| formula | space group | system | functional | remark | volume [Å3/atom] | measured |
|---|---|---|---|---|---|---|
| K$_{2}$NaLiSSe | Pmm2 | biaxially strained by -1% in the (100) plane | WC | - | 24.5 | - |
| La2Rh4NiPdB2 | I4/mmm | - | MACE-MPA-0 (machine-learned potential) | - | 15.6 | - |
| MgZn$_{5}$Se$_{6}$ | P3m1 | - | GGA-PBEsol | - | 23.0 | - |
| TeSe3O8 | Ama2 | - | SCAN+rVV10 | - | 14.7 | - |
| InGa$_{4}$P$_{3}$Sb$_{2}$ | R3m | biaxially strained by +3% in the (0001) plane | GGA-PBEsol | - | 25.6 | - |
| CdHg$_{2}$ZnS$_{4}$ | Cm | uniaxial [100] strain of -1.5% | HISS+SOC | - | 23.5 | - |
| Sb$_{2}$O$_{5}$ (antimony(V) oxide) | Fdd2 | biaxially strained by -1% in the (001) plane | PET-OMAD-S (machine-learned potential) | - | 14.4 | unstrained Sb2O5 (C2/c): volume 11.37 Å³/atom (diffraction) |
| W2VSi2Ge | Cmmm | - | PET-MAD-S 1.6 (machine-learned potential) | - | 14.2 | - |
| ReIr$_{5}$ | Cmmm | biaxially strained by +1.5% in the (001) plane | PET-OMAD-S (machine-learned potential) | - | 14.4 | - |
| HfMoC | Fmmm | - | optB88-vdW | - | 13.1 | - |
| LaCoSb$_{2}$ | P4/nmm | - | GGA-PBEsol | - | 23.4 | - |
| NaAu (sodium auride) | Cmcm | - | r²SCAN | - | 20.1 | - |
| Sr$_{2}$IrZn | R3m | - | MS1 | - | 32.9 | - |
| Ga3AlNAs3 | Pm | - | LDA | - | 18.7 | - |
| TiWRhAl$_{3}$ | Amm2 | - | r²SCAN | - | 14.8 | - |
| PbSi$_{2}$CGe$_{2}$ | Cm | - | GGA-PBEsol | doubtful: it relaxed to a cell whose proportions differ from the given one's by over 8% | 20.2 | - |
| GeSn$_{2}$Te$_{3}$ | P$\bar{3}$m1 | - | r²SCAN | - | 30.2 | - |
| Cs$_{2}$AuI | R$\bar{3}$m | - | GGA-PBEsol | - | 50.1 | - |
| In2GaAs2P | Cm | - | r²SCAN | - | 25.5 | - |
| HfRuI6 | P-31m | +0.75% biaxial strain in the (0001) plane | r²SCAN+D3(BJ) | - | 36.6 | - |
| Ga$_{2}$AlSb$_{3}$ | I$\bar{4}$m2 | - | AM05 | - | 29.4 | - |
| CaO (quicklime) | P6$_{3}$mc | - | rigid-ion Morse (force field) | - | 18.5 | CaO (Fm-3m): volume 13.97 Å³/atom (293 K, diffraction) |
| Lu2CuAl3 | P3m1 | - | GGA-PBEsol | - | 18.8 | - |
| Rh$_{4}$Sn$_{3}$Pb$_{5}$ | P$\bar{4}$3m | uniaxial [110] strain of +2.4% | rMS-RPBEl | - | 23.2 | - |